NiAu5In4 (C2/m)
functional: MACE-MPA-0 (machine-learned potential)
bulk modulus: 75 GPa

Mg2ZnSSe2 (Cmc21), Cu substituting for Zn, 1 in 8
functional: PBEsol+SOC
net spin moment of the cell: 0.974 μB
largest spin moment on one atom: 0.308 μB
largest orbital moment on one atom, in size: 0.014 μB

Ag7Cu2(0 0 1) surface (P-1), 12.0 Å thick
functional: DFT (r2SCAN)
density of states within about 0.2 eV of the Fermi level: 0.238 states/eV per atom

monoclinic In2Ge2O7, substitutional P impurity at the In site, substituted fraction x = 1/6
functional: DFT-LDA
remark: doubtful: it includes the strain energy of another functional's geometry
substitution energy: 2.30 eV

Ni4CuAl5 (P4/mmm), (101) surface, 8.5 Å film
functional: hybrid DFT (HSE06)
remark: doubtful: it includes the strain energy of another functional's geometry
surface energy: 2.28 J/m²

PdSnSe2, (11-20) film, about 8 Å thick (on the ordered crystal's own axes), with Fe for the outermost Sn
functional: DFT (PBEsol)
net magnetic moment: 0.32 μB per atom

RuIrCu2Al8 (C222), substitutional Zn impurity at the Al site (next to 11 Al, 2 Cu, 1 Ir and 1 Ru), substituted fraction x = 1/24
functional: DFT (PBEsol)
density of states within about 0.4 eV of the Fermi level: 0.381 states/eV per atom

ScAgGe (P-6m2), substitutional Ga impurity at the Ge site, substituted fraction x = 1/12
functional: DFT (r2SCAN)
substitution energy: -0.08 eV

WPt2Ni2 (C2/m)
functional: AM05
density of states within about 0.4 eV of the Fermi level: 0.908 states/eV per atom

CaNiIn2(0 0 1) surface (Cmcm), 11.3 Å thick
functional: DFT (PBEsol)
theoretical band gap: 0.00 eV

WAg(1 1 0) surface (Cmme), 10.3 Å thick
functional: HSEsol
remark: doubtful: it includes the strain energy of another functional's geometry
surface energy: 2.21 J/m²

CsNaTlBi (R3m)
functional: HSEsol
theoretical widest gap near the Fermi level: 0.801 eV
theoretical gap between filled and empty levels: 0.801 eV

Na2AuBi (Cmcm), substitutional Sb impurity at the Bi site, substituted fraction x = 1/8
functional: hybrid DFT (HSE06)
theoretical widest gap near the Fermi level: 0.649 eV
theoretical gap between filled and empty levels: 0.649 eV

K3TiTa2O9 (P-3m1), neutral Ti on the Ta site, 30-atom supercell, referenced to the pure elements
functional: r2SCAN+D3(BJ)
formation energy: 2.43 eV

D022 TiAl3 (I4/mmm), Cu substituting for Al (site 1 of 2), 1 in 27
functional: DFT (r2SCAN)
lattice constant a: 3.825 Å
lattice constant c: 8.525 Å
mean distance from the doped site to its 12 nearest neighbours: 2.790 Å
change in volume per atom: -0.375 %

Sc2NbZn(1 1 0) surface (P4/mmm), 8.7 Å thick
functional: N12
density of states within about 0.2 eV of the Fermi level: 1.222 states/eV per atom

MgSnSb2 (I-42d)
functional: rev-vdW-DF2
theoretical widest gap near the Fermi level: 0.306 eV
theoretical gap between filled and empty levels: 0.306 eV

InSbS3 (C2/m)
functional: HISS
theoretical smallest direct gap: 2.247 eV
hole mass (harmonic mean over directions): 0.783 m_e

cubic perovskite SrFeO3 (Pm-3m)
functional: DFT (r2SCAN)
net magnetic moment: 0.78 μB per atom
experiment: saturation moment per atom = 0.7 μB (in a saturating field, 4 K, pulsed-field magnetization along [111])

B20 CoSi (P213), Hf substituting for Co, 1 in 16
functional: PET-OMat-S (machine-learned potential)
substitution energy: 2.88 eV

TeAsI (P21/m), sheet, 3 layers
functional: HISS+SOC
theoretical smallest direct gap: 1.440 eV

Nb6FeAs2 (P-62m), (10-10) surface, 12.2 Å film
functional: DFT (r2SCAN)
work function: 4.12 eV

Zr3Mn8Ga (P3m1), neutral Mn vacancy (next to 6 Mn), supercell of 36 atoms
functional: DFT (r2SCAN)
density of states within about 0.4 eV of the Fermi level: 0.986 states/eV per atom
spin polarisation near the Fermi level: 8.70 %

PdTa2S4Te2 (C2/m)
functional: rev-vdW-DF2
formation energy: -0.78 eV per atom

Au4InSb (F-43m)
functional: DFT (PBEsol)
formation energy: -0.01 eV per atom

YbGa2Al2(1 0 0) surface (I4/mmm), 4.1 Å thick
functional: DFT (r2SCAN)
surface energy: 1.05 J/m²

VTa3NbC5 (R3m)
functional: DFT-LDA
density of states within about 0.4 eV of the Fermi level: 0.395 states/eV per atom

CrAs2 (Pnn2), neutral O interstitial, 36-atom cell
functional: hybrid DFT (HSE06)
theoretical gap between filled and empty levels: 0.000 eV

CuCN2 (Cmcm)
functional: r2SCAN+D3(BJ)
remark: doubtful
formation energy: 0.25 eV per atom

WAs2 (C2/m), substitutional Ru impurity at the W site, substituted fraction x = 1/12
functional: hybrid DFT (HSE06)
remark: doubtful: it includes the strain energy of another functional's geometry
substitution energy: -0.38 eV

CuInW2O8 (P2), neutral native W interstitial, supercell of 24 atoms
functional: r2SCAN+rVV10
theoretical gap between filled and empty levels: 0.193 eV

Co3Ni2Ag (P-6m2)
functional: hybrid DFT (HSE06)
theoretical band gap: 0.00 eV